Simulation summary

Formula; Symmetry; System; Method; Remark; Result; measured
ScZr4Cu; P4/mmm; (110) surface, 6.7 Å film; r2SCAN; -; work function 3.52 eV; -
CrZn4; -; thin film exposing the (110) face, about 13 Å thick ({210} on the underlying cubic axes), with Ag for the outermost Zn; PBEsol; doubtful: the result may have an error that comes from the set-up or the analysis; largest spin moment on one atom 3.439 μB; -
AgCuSn; F-43m; -; optB86b-vdW; -; "density of states within about 0.2 eV of the Fermi level 0.359 states/eV per atom; mean Fermi velocity 11.53 10⁵ m/s"; -
Mn2Co; I41/amd, tetragonal; (001) face, 5.2 Å film; HISS; "not the ground state; doubtful"; work function 3.92 eV; -
Zr3Ta4C7; C2/m, monoclinic; substitutional Sc impurity at the Zr site (site 1 of 2), 1 in 9; HSE06; -; substitution energy 0.03 eV; -
Ba2Mn2As2O; C2/m, monoclinic; substitutional Cl impurity at the O site, 1 in 4; r2SCAN+rVV10; doubtful; "net spin moment of the cell 0.002 μB; largest spin moment on one atom 4.012 μB"; -
Mg2IrAl3; P63/mmc, hexagonal; (10-10) face, 13.6 Å film; r2SCAN; -; "mean distance to the nearest neighbour 2.710 Å; distance between the film's outermost nuclei 12.16 Å; shortest distance between two atoms 2.552 Å"; -
Zn6Se5Te; Cm, monoclinic; -; PBEsol; -; "calculated widest gap near the Fermi level 0.928 eV; calculated gap between filled and empty levels 0.928 eV"; -
Cs2RbMnO4; Imm2, orthorhombic; -; PBEsol; doubtful; hole mass (harmonic mean over directions) 4.748 m_e; -
AuAg4Zn4; I4/mmm, tetragonal; (110) face, 12.4 Å film; r2SCAN; doubtful; work function 4.36 eV; -
PtPd2Te3Se3; R3; sheet, 4 layers; r2SCAN+D3(BJ); -; cleavage energy 0.79 J/m²; -
FeTi2O5; Cmcm; (001) surface, 10.0 Å film; HSE06; -; ionization potential 5.14 eV; -
LaMn2GeSi; I4mm; -; PBEsol; -; lowest optical phonon at the zone centre (negative if imaginary) 139.8 cm⁻¹; -
NbW2S3Se3; P3m1, trigonal; -; r2SCAN+D3(BJ); -; density of states within about 0.4 eV of the Fermi level 0.254 states/eV per atom; -
YLu7C3N; Cm, monoclinic; -; HSE12s; -; density of states within about 0.4 eV of the Fermi level 0.386 states/eV per atom; -
ordered Sn0.4Ge0.6S0.2Te0.5Se0.3; Pm, monoclinic; -; HSE06; doubtful: it includes the strain energy of another functional's geometry; energy of mixing from Sn2Ge3SSe4 and Sn2Ge3STe4 in the R3m structure 9.088 meV/atom; -
TlGeVCl6; P312, trigonal; substitutional Cd impurity at the Tl site, 16.7% Cd; PBEsol; -; "net spin moment of the cell 13 μB; largest spin moment on one atom 1.924 μB"; -
ordered RhIn0.2Al0.8; P4/mmm, tetragonal; -; HSE06; -; calculated band gap 0.00 eV; -
Ba3In2Ge4; C2/m, monoclinic; substitutional Ga impurity at the Ge site (next to 3 In), 1 in 12; optB88-vdW; doubtful: it includes the strain energy of another functional's geometry; substitution energy 0.19 eV; -
alpha-quartz SiO2; P3221; -; LDA; -; volume 12.2 Å³ per atom; volume = 12.55 Å³/atom (diffraction)
ordered Sr0.5Ca0.5CuF4; I-4, tetragonal; neutral native Cu interstitial, 24-atom cell; r2SCAN; -; largest shift of a host atom 1.091 Å; -
ordered Mg0.2Zn0.8O; Immm, orthorhombic; substitutional Cd impurity at the Zn site (site 1 of 2), 1 in 20; PBEsol+D3(BJ); doubtful: it includes the strain energy of another functional's geometry; substitution energy 1.18 eV; -
MnNiSn; F-43m, cubic; -; r2SCAN; -; volume 17.1 Å³ per atom; -
Ga2Al3P4Sb; Imm2; As substituting for P (site 3 of 4), 1 in 12; SevenNet-0+D3(BJ) (machine-learned potential); -; substitution energy 0.21 eV; -
BaCuSeF; P4/nmm, tetragonal; (100) face, 8.3 Å film; HSE06; -; calculated band gap 2.55 eV; BaCuSeF (P4/nmm): band gap = 3.0 eV (298 K, bulk, undoped)
Ca2PtPd; Fm-3m, cubic; (110) face, 7.3 Å film; r2SCAN; -; work function 3.33 eV; -
ScCo2Al; Pm-3m, cubic; -; PBEsol; -; "highest zone-centre vibration of the computed cell 371.0 cm⁻¹; Poisson's ratio (Hill average) 0.273; longitudinal speed of sound in a polycrystal 6.645 km/s; transverse speed of sound in a polycrystal 3.716 km/s; elastic Debye temperature 525.6 K"; -
BaSr2S3; Immm, orthorhombic; substitutional Cl impurity at the S site (site 1 of 2), 1 in 15; SevenNet-0 (machine-learned potential); -; substitution energy -0.58 eV; -
ordered Rb1.5K0.5AgP; Pm, monoclinic; neutral K-on-Rb antisite defect (site 1 of 3), 32-atom cell, from the pure elements; r2SCAN; -; defect formation energy -0.04 eV; -
Ta4NbW; P4/mmm, tetragonal; (101) face, 9.3 Å film; PBEsol; -; surface energy 3.06 J/m²; -
ordered HfS0.5Se1.25Te0.25; Pm, monoclinic; substitutional P impurity at the Se site (site 5 of 5), 1 in 10; r2SCAN+D3(BJ); -; "lattice constant a 6.500 Å; lattice constant b 3.702 Å; lattice constant c 12.56 Å; mean distance from the doped site to its 3 nearest neighbours 2.507 Å; change in volume per atom -1.406 %"; -
Hf2NiGeSi; C2/m, monoclinic; -; PET-OMat-S (machine-learned potential); -; volume 16.0 Å³ per atom; -